Calculations on LaRu$_{2}$GeSi [I4mm, no. 107] with AM05 yield a density of electronic states g(E) within roughly 0.2 eV on either side of the Fermi level of 0.455 states/eV per atom.
Calculations on AgHSe [Aem2, no. 39] with r2SCAN+D3(BJ) (remark: without LO-TO splitting) yield a top zone-centre optical mode of 2355 1/cm.
With r2SCAN+rVV10, we obtain for Co2MnFe [P4/mmm] a density of electronic states g(E) within roughly 0.4 eV on either side of the Fermi level of 0.499 states/eV per atom, an electron spin polarization in an energy window around E$_{F}$ of 26.49 % and a maximum atom-resolved spin moment of 3.155 μ_B.
Calculations on ZnHg2Te3 [I212121] with PET-OMat-S (machine-learned potential) yield an average volume per atom of 31 Å3/atom.
With DFT (r2SCAN), we obtain for ordered Mg$_{0.2}$Zn$_{0.8}$Se$_{0.4}$Te$_{0.6}$ [R3m, no. 160] (+2% uniaxial strain parallel to [1-100]) a theoretical bandgap energy of 1.1 eV.
Calculations on Zr$_{3}$VC$_{2}$N$_{2}$ [P-6m2, no. 187] with r2SCAN-L yield an average volume per atom of 12 Å3/atom.
Calculations on ordered K$_{2}$S$_{0.5}$Se$_{0.5}$ [P4/mmm, no. 123] with GW (G₀W₀@PBEsol) yield a theoretical E$_{g}$^dir of 3.712 eV.
Calculations on Cu3Si2 [R-3m] with r2SCAN+SOC yield a ΔH$_{f}$ of 0.1 eV per atom.
Calculations on In$_{4}$GeS$_{3}$ [I4/mmm, no. 139] with hybrid DFT (HSE06) yield a ΔH$_{f}$ of -0.3 eV per atom.
Calculations on SrCuGe$_{2}$ [R-3m, no. 166] with DFT (r2SCAN) yield a ΔH$_{f}$ of -0.4 eV per atom.
Calculations on Hf2GaZn3 [R-3m] with hybrid DFT (HSE06) yield a theoretical bandgap energy of 0.0 eV.
With DFT-PBEsol, we obtain for ZnPbPAs [R3m, no. 160] a density of electronic states g(E) within roughly 0.2 eV on either side of the Fermi level of 0.096 states/eV per atom, a modulus of rigidity (Hill average) of 26.04 GPa, an E$_{Hill}$ of 67.80 GPa, an elastic stiffness c11 of 104.2 GPa, an elastic stiffness c12 of 40.66 GPa and an elastic stiffness c13 of 28.83 GPa.
With MACE-MPA-0 (machine-learned potential), we obtain for 8H-ZnS [P63mc] (+1.6% biaxial strain in the (11-20) plane) a total energy per atom referenced to zero strain of 4.002 meV/atom and an average in-plane stress (σ$_{xx}$ + σ$_{yy}$)/2 (tensile > 0) of 1.978 GPa.
Measurements on unstrained NiSi (Pnma) find a volume of 12.10 Å³/atom (diffraction). Calculations on MnP-type NiSi [Pnma, no. 62] (+2.25% uniaxial strain parallel to [010]) with hybrid DFT (HSE06) yield an average volume per atom of 12 Å3/atom.
Calculations on BaTaNbF$_{6}$ [P312, no. 149] with DFT (r2SCAN) yield an average volume per atom of 15 Å3/atom.
With hybrid DFT (HSE06), we obtain for PbCr2I6 [C2/m] a theoretical bandgap energy of 1.5 eV.
Experimentally, unstrained Hf2S (P63/mmc) has a density of 11 g/cm³ (x-ray). Experimentally, unstrained Hf2S (hexagonal, P63/mmc) has a = 3.374, c = 11.788 Å. With DFT (r2SCAN), we obtain for Hf$_{2}$S [P6$_{3}$/mmc, no. 194] (+2.4% isotropic strain within the (10-10) plane) a cell length c of 12.02 Å, a crystal density of 10.81 g cm⁻³, a nearest-neighbor distance averaged over all atoms of 2.646 Å, a shortest Hf nearest-neighbour distance of 2.646 Å, a distance from hafnium to the furthest atom in its first coordination sphere of 2.672 Å and an ε$_{zz}$ (z normal to the (10-10) plane) of -1.972 %.
Calculations on VWTa$_{2}$S$_{8}$ [Pmm2] with rVV10 yield a ΔH$_{f}$ of -1.0 eV per atom.
With hybrid DFT (HSE06), we obtain for SrS$_{2}$ [I4/mcm, no. 140] a theoretical E$_{g}$^dir of 3.017 eV.
With DFT-PBEsol, we obtain for SrPtSiGe2 [Fmm2] a density of electronic states g(E) within roughly 0.4 eV on either side of the Fermi level of 0.320 states/eV per atom, a frequency of the highest optical mode at Γ in the computed cell of 346.3 1/cm and an E$_{mix}$ (ref. SrPtGe$_{3}$ and SrPtSi$_{3}$, both I4mm) of 8.653 meV/atom.
Calculations on CaCd3Zn [I4mm] with LAK yield a density of electronic states g(E) within roughly 0.2 eV on either side of the Fermi level of 0.447 states/eV per atom.
With HSE06+D3, we obtain for BeS [P-3m1] (remark: without LO-TO splitting) a top zone-centre optical mode of 611 1/cm.
Calculations on ZnInF6 [R-3] (+5.4% shear strain between [0001] and [1-100]) with PET-MAD-S 1.6 (machine-learned potential) (remark: without LO-TO splitting) yield a top zone-centre optical mode of 528 1/cm.
With hybrid DFT (HSE06), we obtain for LiZnSH [R-3m, no. 166] a CBM effective mass of 0.69 mₑ.